r2SCAN+rVV10 gives 2H-WS2 (P63/mmc) (-1.5% biaxial strain in the (0001) plane) a theoretical smallest valence-to-conduction band gap at the same k-point of 2.123 eV. Experimentally, unstrained WS2 (P63/mmc) has a smallest direct gap of 1.97 eV (spectroscopic ellipsometry).

GGA-PBEsol predicts that CsKMgTe2 (P-4m2) has a theoretical smallest valence-to-conduction band gap at the same k-point of 1.526 eV.

r²SCAN predicts that ordered Ga0.75Al0.25Sb0.5As0.5 (Pmm2) has a theoretical smallest valence-to-conduction band gap at the same k-point of 0.572 eV.

PBE+D3(BJ) gives ordered AuCl0.5I0.5 (Amm2) (remark: doubtful: the gap is so narrow that the bands may be crossed or inverted) a theoretical smallest valence-to-conduction band gap at the same k-point of 0.412 eV.

GLLB-SC gives Li6NbAsO8 (P2) (under uniaxial strain of +3% in the [010] direction, other dimensions fixed) a theoretical smallest valence-to-conduction band gap at the same k-point of 5.728 eV.

r2SCAN+D3(BJ) gives ordered Ga0.8Al0.2As (I-4) a theoretical smallest valence-to-conduction band gap at the same k-point of 1.290 eV. Experiment gives Ga0.8Al0.2As (alloy, F-43m) a band gap of 1.76 eV (film, low temperature, -400 mV bias, photocurrent onset).

HSE gives Bi4O3S3 (P2/m) a theoretical smallest valence-to-conduction band gap at the same k-point of 1.215 eV.

DFT-LDA gives YSc3InN5 (Cm) (under uniaxial strain of +3.6% in the [010] direction, other dimensions fixed) a theoretical smallest valence-to-conduction band gap at the same k-point of 1.226 eV.

revTPSS gives chalcopyrite CuAlTe2 a theoretical smallest valence-to-conduction band gap at the same k-point of 1.246 eV. Measurements on it find a band gap of 2.06 eV (chalcopyrite, 300 K).

DFT-LDA predicts that SnF2 (P41212) (+1.6% uniaxial strain along [100]) has a theoretical smallest valence-to-conduction band gap at the same k-point of 3.739 eV.

r2SCAN+D4 predicts that AgAuO (Cmme) has a theoretical smallest valence-to-conduction band gap at the same k-point of 0.930 eV.

DFT-LDA predicts that 1T-HfS2 (P-3m1) has a theoretical smallest valence-to-conduction band gap at the same k-point of 1.593 eV.

GGA-PBE gives a sheet of WMoS4 (on the lattice of WMoSe4) a theoretical smallest valence-to-conduction band gap at the same k-point of 1.312 eV.

r2SCAN+rVV10 gives ordered Sn0.5Ge0.5Se2 (P-3m1) (uniaxial strain ε = +1.2% along [0001]) a theoretical smallest valence-to-conduction band gap at the same k-point of 0.672 eV.

revTPSS predicts that Hf2SiN4 (Pm) (with the lattice vectors of Ge2SiN4) has a theoretical smallest valence-to-conduction band gap at the same k-point of 0.781 eV.

DFT-LDA predicts that wurtzite AlSb ((0001) plane strained biaxially by +2.25%, remaining dimensions unchanged) has a theoretical smallest valence-to-conduction band gap at the same k-point of 0.707 eV. Experiment gives AlSb (F-43m) a smallest direct gap of 2.22 eV (single crystal, 300 K, p-type, electroreflectance).